DFT results

Within DFT (PBEsol), PdTeSe in P21/c (remark: doubtful: this method may have relaxed the cell to another structure than the given one) is found to have a cell volume per atom of 22.1 Å^3/atom.

Ge₂N₄Si in I4̄2d was studied in DFT (PBEsol), where its cell volume per atom equals 10.7 Å^3/atom.

Within SevenNet-l3i5 (machine-learned potential), TiPtSi2 in Pmn21 (+1.5% biaxial strain in the (001) plane) is found to have a cell volume per atom of 15.0 Å^3/atom.

Within optB86b-vdW, Cd₂SeTe in P6̄m2 (at 6 GPa) is found to have a cell volume per atom of 23.7 Å^3/atom.

alpha-O₈P₂Sr₃ in R3̄m (-1% strain applied along the [112̄0] axis) was studied in WC, where its cell volume per atom equals 12.4 Å^3/atom. Experiment gives unstrained O8P2Sr3 (R-3m) a volume of 12.69 Å³/atom (diffraction).

Within SevenNet-l3i5 (machine-learned potential), GeHfO₆Si in P2 is found to have a cell volume per atom of 18.3 Å^3/atom.

Within DFT (PBE), CoMo₂ in Fm3̄m (remark: not the ground state) is found to have a cell volume per atom of 15.7 Å^3/atom.

HgPd₃ in I4/mmm was studied in PET-OMat-S (machine-learned potential), where its cell volume per atom equals 16.6 Å^3/atom.

MgO₈SnTa₂ in Amm2 was studied in DFT (PBE), where its cell volume per atom equals 14.1 Å^3/atom.

Within PET-OMat-S (machine-learned potential), MoN₅Ti₄ in R3̄m ((0001) biaxial strain, ε = -2%) is found to have a cell volume per atom of 9.5 Å^3/atom.

Al₅N₇Y₂ in R3̄m was studied in DFT-LDA, where its cell volume per atom equals 9.7 Å^3/atom.

Cd₂HgMg₂Te₅ in P3m1 was studied in DFT (PBE), where its cell volume per atom equals 35.7 Å^3/atom.

GeSb₂Te₄ in R3̄m ((0001) biaxial strain, ε = -1.2%) was studied in DFT (PBEsol), where its cell volume per atom equals 28.6 Å^3/atom.

Within DFT (PBE), Al₃IrMn₃Sn in P6̄m2 ((0001) biaxial strain, ε = -1.6%) is found to have a cell volume per atom of 14.0 Å^3/atom.

HfO₄Zr in P4̄m2 ((100) biaxial strain, ε = +1.5%) was studied in MACE-MPA-0 (machine-learned potential), where its cell volume per atom equals 11.7 Å^3/atom.

2H-WSSe in P63mc was studied in rev-vdW-DF2, where its cell volume per atom equals 19.2 Å^3/atom.

D022 NbAl3 in I4/mmm was studied in r2SCAN+rVV10, where its cell volume per atom equals 15.7 Å^3/atom.

Within EAM (force field), Ag₆AuPd in P4/mmm ((001) biaxial strain, ε = -2.4%) is found to have a cell volume per atom of 16.4 Å^3/atom.

Within DFT (PBE), BaPPd₂Sb in P4mm ((001) biaxial strain, ε = +1%) is found to have a cell volume per atom of 24.1 Å^3/atom.

α-IrNa₂O₃ was studied in SevenNet-0 (machine-learned potential), where its cell volume per atom equals 11.8 Å^3/atom.

Cu3Se2Te in P3m1 (+2% biaxial strain in the (0001) plane) was studied in DFT (PBEsol), where its cell volume per atom equals 20.8 Å^3/atom.

Br₃CsHg in Pm3̄m (-3% strain applied along the [111] axis) was studied in DFT (PBEsol), where its cell volume per atom equals 33.9 Å^3/atom. Experiment gives unstrained Br3CsHg (Pm-3m) a volume of 38.42 Å³/atom (diffraction).

Within DFT (r2SCAN), As₂Ga₃N in I4̄m2 is found to have a cell volume per atom of 18.4 Å^3/atom.

Within PBE+D3(BJ), NbWSe2Te2 in P3m1 (-3% biaxial strain in the (0001) plane) is found to have a cell volume per atom of 21.5 Å^3/atom.